DFT results

ZnCdNi4O8 [F-43m] (spins ferromagnetic) was studied in GGA-PBEsol, where its V/N equals 10 Å3/atom.
Bi2RuTiO6 [R-3] was studied in GGA-PBEsol, where its V/N equals 12 Å3/atom.
Experimentally, RbCl (Fm-3m) has a highest zone-centre phonon of 118 cm⁻¹ (film, far-infrared transmission). Within GGA-PBEsol, rock-salt RbCl [Fm-3m] (+3% biaxial strain in the (001) plane) (remark: without LO-TO splitting) is found to have a maximum zone-center phonon frequency (no LO-TO splitting) of 125 cm^-1.
Within GGA-PBE, Tl3AsSe2S [Cm] (+1.6% uniaxial strain along [001], other dimensions held) (remark: without LO-TO splitting) is found to have a maximum zone-center phonon frequency (no LO-TO splitting) of 324 cm^-1.
Al3BP2As2 [Pmm2] was studied in GGA-PBE, where its Voigt–Reuss–Hill shear modulus equals 50.49 GPa, its Young's modulus (Voigt–Reuss–Hill average) equals 126.4 GPa, its polycrystalline Poisson's ratio ν (Hill average) equals 0.251, its Vickers hardness predicted by an empirical model equals 7.625 GPa and its polycrystalline longitudinal sound velocity equals 6.890 km s⁻¹.
Within revPBE, CaCrO4 [I4_1/amd] (-0.75% biaxial strain in the (001) plane) is found to have a strain energy Es of 0.549 meV atom⁻¹ and a mean in-plane stress (negative in compression) of -0.813 GPa.
Within GGA-PBEsol, TiNbO4 [I-4m2] (remark: doubtful: it includes the strain energy of another functional's geometry) is found to have a total energy with respect to the P-421m structure of 26.17 meV atom⁻¹.
Experiment gives unstrained FeB (beta-FeB type, Pnma) a saturation moment per atom of 0.55 μB (4 K, magnetometry). FeB [Pnma] (-4.5% uniaxial strain along [100]) was studied in GGA-PBEsol, where its magnetization M equals 0.5 μ_B/atom.
In the lab, unstrained ZnV2O4 (I41/amd) shows an ordered moment of 0.65 μB (for V, 1.8 K, neutron powder diffraction). tetragonal spinel ZnV2O4 (-1.2% uniaxial strain along [110]) was studied in GGA-PBE, where its density of electronic states g(E) within roughly 0.4 eV on either side of the Fermi level equals 0.616 states/eV per atom, its largest single-site spin moment (m_max) equals 1.337 Bohr magnetons, its strain energy Es equals 0.686 meV atom⁻¹ and its uniaxial normal stress (compression negative) equals -1.573 GPa.
In8P3As5 [Pm] (Pm order with 46% unlike pairs) was studied in SevenNet-0 (machine-learned potential), where its E_form equals -0.2 eV atom⁻¹.
Within SevenNet-0+D3(BJ) (machine-learned potential), Sc2GaAlO6 [Cm] is found to have a lowest ω_opt(Γ) (< 0 if imaginary) of 75.00 cm^-1.
Within DFT-LDA, Ca3BN2Br3 [R32] (+3% biaxial strain in the (0001) plane, other dimensions held) is found to have a computed smallest direct gap of 3.228 eV.
As measured, Ta (P-421m) has a volume of 18.34 Å³/atom (diffraction). face-centered cubic Ta was studied in AM05, where its V/N equals 18 Å3/atom.
Within DFT-LDA, SnBiSbS4 [R3m] (remark: doubtful: it relaxed to a cell whose proportions differ from the given one's by over 8%) is found to have a density of electronic states g(E) within roughly 0.2 eV on either side of the Fermi level of 0.504 states/eV per atom.
CoIr3Sn4 [R3] (on the lattice of CoNi3Sn4) was studied in r2SCAN meta-GGA, where its DOS at EF equals 0.160 states/eV per atom.
LiWRu2 [Fm-3m] was studied in MACE-MPA-0 (machine-learned potential), where its V/N equals 14 Å3/atom.